monoclinic ordered Zr0.5Ti0.5O2(100) slab (C2), film 4.9 angstroms in thickness | PBEsol | computed direct gap Eg,dir: 3.954 eV [measured: bulk Zr0.5Ti0.5O2 (alloy, Pbcn): band gap = 3.65 eV (diffuse reflectance at room temperature)]
monoclinic titanium molybdenum iridium silicide Ti2MoIrSi4 (Pm), neutral antisite Ir on the Mo sublattice, 32-atom simulation cell, with respect to the elemental phases | LDA (remark: doubtful: it includes the strain energy of another functional's geometry) | defect formation energy: -0.48 eV
gallium sesquioxide, (100)-oriented film, about 12 Å thick, with indium in place of the outermost gallium | HSE06+D3(BJ) | computed bandgap energy: 3.75 eV
cubic Laves phase TaCo2, Fe dopant on a Co site, site fraction 1/16 | PBE | a-axis lattice constant: 6.726 Å | ⟨dNN⟩ (dopant site, 6-fold coordination): 2.362 Å | relative variation of the volume per atom: 0.271 %
orthorhombic ordered W0.5Mo0.5O3 (Pmc2_1), 2D slab, 1L | PBE (remark: doubtful) | ionization potential: 7.90 eV
trigonal ordered Sn0.2Si0.8C (P3m1), neutral Si vacancy (site 1 of 4), periodic cell with 30 atoms | HSE06 (remark: doubtful: the moment doesn't fit the electron count, so bands are partly filled on this k-mesh) | net spin magnetisation per cell: 1.111 μB | maximum local spin moment: 0.365 μB
monoclinic ordered Ga0.25Sc0.25Al0.5N (Pm) | PET-OMat-S (machine-learned potential) | formation energy per atom: -1.23 eV per atom
cubic lithium iodide | HSE06@PBE | computed bandgap energy: 5.29 eV [measured: band gap = 6.1 eV (rock salt, mostly low-temperature values)]
hcp metallic silver(0001) slab, film 9.5 angstroms in thickness | r2SCAN | E_vac − EF: 4.45 eV [measured: Ag (phase not stated): work function = 4.64 eV (one particular crystal face)]
trigonal B2NP(11-20) slab (P3m1), film 5.8 angstroms in thickness | HSE06@PBE | ionization potential: 5.69 eV
hexagonal tungsten(IV) sulfide (P6_3/mmc), 2D slab, thickness of 3 layers | PBE+D3(BJ) | ionization potential: 5.14 eV [measured: WS2 (R3m): ionisation energy = 5.74 eV (film, 1 layer)]
monoclinic intermetallic RhCoPt2(010) slab (C2/m), film 5.4 angstroms in thickness | PBEsol | E_vac − EF: 5.12 eV
rhombohedral Pt3Se5S (R3), 2D slab, 1L | LDA | computed bandgap energy: 1.37 eV
ordered TaMo0.5W0.5S4, 2D slab | SCAN (remark: doubtful: it includes the strain energy of another functional's geometry) | E_mix (reference: TaWS4 and TaMoS4 sheets of the same type): -0.874 meV atom⁻¹
WC-type vanadium(III) nitride(11-20) slab, film 4.1 angstroms in thickness | PBE | E_surf: 3.21 J/m^2
monoclinic ordered GaP0.5As0.25Sb0.25(010) slab (Cm), film 10.0 angstroms in thickness | HSE06@PBE | computed bandgap energy: 1.30 eV